We ran r2SCAN meta-GGA on a N-on-O substitution (next to 1 Hf and 2 Sn) in SnHf2GeO8 (Pmmm) (1 in 24) and found that its unit cell dimension a is 3.131 Å, its b is 6.654 Å, its unit-cell parameter c is 6.788 Å, its average distance from the impurity site to the 3 nearest atoms is 2.095 Å and its volume change per atom is 0.792 %.
When NiPt4V3 (Pmmm) is calculated with r2SCAN meta-GGA, the unit cell dimension a is 3.803 Å, the b is 3.810 Å and the unit-cell parameter c is 7.594 Å.
When ScIn3O6 (R-3) is calculated with HSE06 hybrid DFT, the unit cell dimension a is 9.097 Å, the unit-cell parameter c is 10.74 Å, the mass density is 6.280 g/cm3, the nearest-neighbor distance averaged over all atoms is 2.107 Å and the avg. distance from In to its 6 NNs is 2.200 Å.
We ran DFT (PBEsol) on Ruddlesden–Popper TiNdNaO4 (P4/nmm) and found that its unit cell dimension a is 3.712 Å and its unit-cell parameter c is 12.88 Å. As measured, it has a = 3.76, c = 12.79 Å (tetragonal, X-ray diffraction).
When orthorhombic TiCaO3 (Pnma) is calculated with HSE06 hybrid DFT, the unit cell dimension a is 5.435 Å, the b is 7.610 Å and the unit-cell parameter c is 5.354 Å. Experiment gives it a = 5.437, b = 7.642, c = 5.381 Å (diffraction, on the paper's own axes).
When Ti2CoGe2 (P4/mbm) is calculated with r2SCAN meta-GGA, the unit cell dimension a is 6.082 Å, the unit-cell parameter c is 3.941 Å, the mass density is 6.832 g/cm3, the nearest-neighbor distance averaged over all atoms is 2.426 Å and the minimum distance between any two atoms is 2.333 Å.
When SrNi4Ga2 (I4/mcm) is calculated with r2SCAN meta-GGA, the unit cell dimension a is 7.527 Å, the unit-cell parameter c is 7.371 Å, the mass density is 7.347 g/cm3, the nearest-neighbor distance averaged over all atoms is 2.495 Å and the minimum distance between any two atoms is 2.377 Å.
We ran r2SCAN meta-GGA on Al6ZrSc2 (P6/mmm) and found that its unit cell dimension a is 7.681 Å and its unit-cell parameter c is 3.190 Å.